Computed values

compound	symmetry	functional	result	expt.
K$_3$TcO$_2$C$_4$N$_4$	P-1	r²SCAN shifted to the HSE06 gap	long-wavelength limit of the optical refractive index n$_∞$ 1.71; clamped-ion dielectric permittivity ε(∞) 2.92; optical constant n at 589 nm 1.75; optical birefringence (λ → ∞) 0.189; birefringence (λ = 589 nm) 0.238; V$_d$ 23	-
KNaRe2O8	C2/m	r²SCAN shifted to the HSE06 gap	long-wavelength limit of the optical refractive index n$_∞$ 1.82; clamped-ion dielectric permittivity ε(∞) 3.31; optical constant n at 589 nm 1.86; optical birefringence (λ → ∞) 0.035; birefringence (λ = 589 nm) 0.037; V$_d$ 32	-
TmLaNa$_2$Te$_4$	P2/m	r²SCAN+rVV10 shifted to the HSE06 gap	long-wavelength limit of the optical refractive index n$_∞$ 2.60; clamped-ion dielectric permittivity ε(∞) 6.78; optical constant n at 589 nm 2.94; optical birefringence (λ → ∞) 0.166; birefringence (λ = 589 nm) 0.294; direct-transition absorption onset at α = 1 × 10⁴ cm⁻¹ 2.69 eV	-
PbThP$_2$O$_8$	P-1	r²SCAN shifted to the HSE06 gap	long-wavelength limit of the optical refractive index n$_∞$ 1.87; clamped-ion dielectric permittivity ε(∞) 3.48; optical constant n at 589 nm 1.89; optical birefringence (λ → ∞) 0.038; birefringence (λ = 589 nm) 0.040; V$_d$ 52	-
PaPb$_2$Rb$_3$S$_6$	C2/m	r²SCAN+rVV10 shifted to the HSE06 gap	long-wavelength limit of the optical refractive index n$_∞$ 2.34; clamped-ion dielectric permittivity ε(∞) 5.46; optical constant n at 589 nm 2.48; optical birefringence (λ → ∞) 0.208; birefringence (λ = 589 nm) 0.272; V$_d$ 12	-
BaSr5Te6	C2/m	r²SCAN shifted to the HSE06 gap+SOC	long-wavelength limit of the optical refractive index n$_∞$ 2.33; clamped-ion dielectric permittivity ε(∞) 5.42; optical constant n at 589 nm 2.51; optical birefringence (λ → ∞) 0.001; birefringence (λ = 589 nm) 0.001; direct-transition absorption onset at α = 1 × 10⁴ cm⁻¹ 2.83 eV	-
HgNiF2	Fdd2	r²SCAN+U shifted to the HSE06 gap	long-wavelength limit of the optical refractive index n$_∞$ 2.24; clamped-ion dielectric permittivity ε(∞) 5.01; optical constant n at 589 nm 2.47; optical birefringence (λ → ∞) 0.078; birefringence (λ = 589 nm) 0.082; direct-transition absorption onset at α = 1 × 10⁴ cm⁻¹ 1.68 eV	-
Cu$_5$Bi$_2$B$_4$O$_{14}$	P-1	r²SCAN shifted to the HSE06 gap	long-wavelength limit of the optical refractive index n$_∞$ 1.94; clamped-ion dielectric permittivity ε(∞) 3.77; optical constant n at 589 nm 2.00; optical birefringence (λ → ∞) 0.163; birefringence (λ = 589 nm) 0.188; V$_d$ 22	-
PbXe$_3$F$_{18}$As$_2$	C2/m	r²SCAN+rVV10 shifted to the HSE06 gap	long-wavelength limit of the optical refractive index n$_∞$ 1.64; clamped-ion dielectric permittivity ε(∞) 2.68; optical constant n at 589 nm 1.67; optical birefringence (λ → ∞) 0.111; birefringence (λ = 589 nm) 0.121; V$_d$ 29	-
PdPb$_2$F$_6$	Cmce	r²SCAN shifted to the HSE06 gap	long-wavelength limit of the optical refractive index n$_∞$ 1.77; clamped-ion dielectric permittivity ε(∞) 3.12; optical constant n at 589 nm 1.80; optical birefringence (λ → ∞) 0.030; birefringence (λ = 589 nm) 0.032; V$_d$ 36	-
PuNaK$_2$Br$_6$	P2$_1$/c	r²SCAN+rVV10 shifted to the HSE06 gap	long-wavelength limit of the optical refractive index n$_∞$ 1.68; clamped-ion dielectric permittivity ε(∞) 2.83; optical constant n at 589 nm 1.70; optical birefringence (λ → ∞) 0.009; birefringence (λ = 589 nm) 0.010; V$_d$ 44	-
Cs$_2$CaSe$_2$O$_6$	R-3m	r²SCAN shifted to the HSE06 gap	long-wavelength limit of the optical refractive index n$_∞$ 1.75; clamped-ion dielectric permittivity ε(∞) 3.06; optical constant n at 589 nm 1.78; optical birefringence (λ → ∞) 0.115; birefringence (λ = 589 nm) 0.124; V$_d$ 43	-
C$_{14}$H$_{15}$NO$_2$	P-1	r²SCAN+rVV10 shifted to the HSE06 gap	long-wavelength limit of the optical refractive index n$_∞$ 1.83; clamped-ion dielectric permittivity ε(∞) 3.34; optical constant n at 589 nm 1.90; optical birefringence (λ → ∞) 0.467; birefringence (λ = 589 nm) 0.583; V$_d$ 13	-
Na₂CaPbCl₆	R3	r²SCAN shifted to the HSE06 gap+SOC	long-wavelength limit of the optical refractive index n$_∞$ 1.78; clamped-ion dielectric permittivity ε(∞) 3.16; optical constant n at 589 nm 1.82; optical birefringence (λ → ∞) 0.018; birefringence (λ = 589 nm) 0.019; V$_d$ 24	-
CsSbF4	Pbam	r²SCAN shifted to the HSE06 gap	long-wavelength limit of the optical refractive index n$_∞$ 1.61; clamped-ion dielectric permittivity ε(∞) 2.60; optical constant n at 589 nm 1.63; optical birefringence (λ → ∞) 0.043; birefringence (λ = 589 nm) 0.048; V$_d$ 38	-
IrGaSe$_3$	P2$_1$/m	r²SCAN+rVV10 shifted to the HSE06 gap	long-wavelength limit of the optical refractive index n$_∞$ 3.16; clamped-ion dielectric permittivity ε(∞) 9.98; optical constant n at 589 nm 3.74; optical birefringence (λ → ∞) 0.404; birefringence (λ = 589 nm) 0.577; direct-transition absorption onset at α = 1 × 10⁴ cm⁻¹ 1.80 eV	-
CrFe$_4$LaSr$_4$O$_{15}$	Cm	r²SCAN+U shifted to the HSE06 gap	long-wavelength limit of the optical refractive index n$_∞$ 2.92; clamped-ion dielectric permittivity ε(∞) 8.53; optical constant n at 589 nm 3.14; optical birefringence (λ → ∞) 0.411; birefringence (λ = 589 nm) 1.448; direct-transition absorption onset at α = 1 × 10⁴ cm⁻¹ 1.27 eV	-
PbAgLiBr$_4$	Imma	r²SCAN+rVV10 shifted to the HSE06 gap	long-wavelength limit of the optical refractive index n$_∞$ 2.07; clamped-ion dielectric permittivity ε(∞) 4.27; optical constant n at 589 nm 2.15; optical birefringence (λ → ∞) 0.052; birefringence (λ = 589 nm) 0.057; V$_d$ 18	-
AsP$_3$	Pm	r²SCAN+rVV10 shifted to the HSE06 gap	long-wavelength limit of the optical refractive index n$_∞$ 3.98; clamped-ion dielectric permittivity ε(∞) 15.9; optical constant n at 589 nm 3.74; optical birefringence (λ → ∞) 1.483; birefringence (λ = 589 nm) 0.633; direct-transition absorption onset at α = 1 × 10⁴ cm⁻¹ 0.51 eV	-
LaTaO4	P21/c	r²SCAN shifted to the HSE06 gap	long-wavelength limit of the optical refractive index n$_∞$ 2.09; clamped-ion dielectric permittivity ε(∞) 4.38; optical constant n at 589 nm 2.14; optical birefringence (λ → ∞) 0.120; birefringence (λ = 589 nm) 0.124; V$_d$ 31	LaTaO4 (monoclinic P21/c): electronic permittivity = 4.63 (ceramic, 300 K, infrared reflectivity fit)
W$_2$InCuO$_8$	C2/c	r²SCAN shifted to the HSE06 gap	long-wavelength limit of the optical refractive index n$_∞$ 2.61; clamped-ion dielectric permittivity ε(∞) 6.82; optical constant n at 589 nm 2.96; optical birefringence (λ → ∞) 0.368; birefringence (λ = 589 nm) 0.722; direct-transition absorption onset at α = 1 × 10⁴ cm⁻¹ 1.75 eV	-
MoMgPoO$_6$	P2$_1$2$_1$2	r²SCAN+rVV10 shifted to the HSE06 gap	long-wavelength limit of the optical refractive index n$_∞$ 2.15; clamped-ion dielectric permittivity ε(∞) 4.64; optical constant n at 589 nm 2.22; optical birefringence (λ → ∞) 0.148; birefringence (λ = 589 nm) 0.172; V$_d$ 23	-
In$_4$Se$_3$S	Pmn2$_1$	r²SCAN+rVV10 shifted to the HSE06 gap	long-wavelength limit of the optical refractive index n$_∞$ 2.65; clamped-ion dielectric permittivity ε(∞) 7.02; optical constant n at 589 nm 3.26; optical birefringence (λ → ∞) 0.203; birefringence (λ = 589 nm) 0.584; direct-transition absorption onset at α = 1 × 10⁴ cm⁻¹ 2.03 eV	-
KS$_3$	P2$_1$/c	r²SCAN+rVV10 shifted to the HSE06 gap	long-wavelength limit of the optical refractive index n$_∞$ 2.14; clamped-ion dielectric permittivity ε(∞) 4.59; optical constant n at 589 nm 2.32; optical birefringence (λ → ∞) 0.224; birefringence (λ = 589 nm) 0.341; V$_d$ 5.8	-
PbMnInCl5	C2/c	r²SCAN+U+rVV10 shifted to the HSE06 gap	long-wavelength limit of the optical refractive index n$_∞$ 1.92; clamped-ion dielectric permittivity ε(∞) 3.68; optical constant n at 589 nm 1.98; optical birefringence (λ → ∞) 0.060; birefringence (λ = 589 nm) 0.068; V$_d$ 20	-
scheelite cerium orthoniobate	-	r²SCAN+U shifted to the HSE06 gap	long-wavelength limit of the optical refractive index n$_∞$ 2.04; clamped-ion dielectric permittivity ε(∞) 4.17; optical constant n at 589 nm 2.08; optical birefringence (λ → ∞) 0.053; birefringence (λ = 589 nm) 0.055; V$_d$ 35	CeNbO4 (C2/c): electronic permittivity = 4.38 (polycrystal, oscillator fit to infrared reflectivity)
Cs$_6$O$_2$Te	P31m	r²SCAN+rVV10 shifted to the HSE06 gap	long-wavelength limit of the optical refractive index n$_∞$ 1.93; clamped-ion dielectric permittivity ε(∞) 3.73; optical constant n at 589 nm 2.05; optical birefringence (λ → ∞) 0.031; birefringence (λ = 589 nm) 0.055; direct-transition absorption onset at α = 1 × 10⁴ cm⁻¹ 3.01 eV	-
In₂GaAlS₄ (indium gallium aluminum sulfide)	I4̄	r²SCAN+rVV10 shifted to the HSE06 gap	long-wavelength limit of the optical refractive index n$_∞$ 2.72; clamped-ion dielectric permittivity ε(∞) 7.41; optical constant n at 589 nm 3.08; optical birefringence (λ → ∞) 0.233; birefringence (λ = 589 nm) 0.264; direct-transition absorption onset at α = 1 × 10⁴ cm⁻¹ 2.38 eV	-
SrCuScTe2S	Cmcm	r²SCAN shifted to the HSE06 gap	long-wavelength limit of the optical refractive index n$_∞$ 2.92; clamped-ion dielectric permittivity ε(∞) 8.50; optical constant n at 589 nm 3.37; optical birefringence (λ → ∞) 0.162; birefringence (λ = 589 nm) 0.172; direct-transition absorption onset at α = 1 × 10⁴ cm⁻¹ 1.57 eV	-
C10H18MnN4O10	C2/m	r²SCAN+U+rVV10 shifted to the HSE06 gap	long-wavelength limit of the optical refractive index n$_∞$ 1.68; clamped-ion dielectric permittivity ε(∞) 2.82; optical constant n at 589 nm 1.71; optical birefringence (λ → ∞) 0.300; birefringence (λ = 589 nm) 0.328; direct-transition absorption onset at α = 1 × 10⁴ cm⁻¹ 4.90 eV	-
InLaGeS$_4$	P2$_1$	r²SCAN+rVV10 shifted to the HSE06 gap	long-wavelength limit of the optical refractive index n$_∞$ 2.56; clamped-ion dielectric permittivity ε(∞) 6.55; optical constant n at 589 nm 2.78; optical birefringence (λ → ∞) 0.171; birefringence (λ = 589 nm) 0.275; direct-transition absorption onset at α = 1 × 10⁴ cm⁻¹ 2.65 eV	-
Na$_2$Nb$_4$O$_{19}$Se$_4$	P-1	r²SCAN shifted to the HSE06 gap	long-wavelength limit of the optical refractive index n$_∞$ 1.99; clamped-ion dielectric permittivity ε(∞) 3.98; optical constant n at 589 nm 2.05; optical birefringence (λ → ∞) 0.073; birefringence (λ = 589 nm) 0.080; V$_d$ 23	-